DFT results

Experiment gives WB2 (P6/mmm) a volume of 8.03 Å³/atom (diffraction). We ran DFT-r2SCAN on WB2 (space group R-3m) and found that its volume is 9 Å³ per atom. When C₁₆H₁₄O₄S₂ (space group No. 2) is calculated with r2SCAN+rVV10, the volume is 10 Å³ per atom.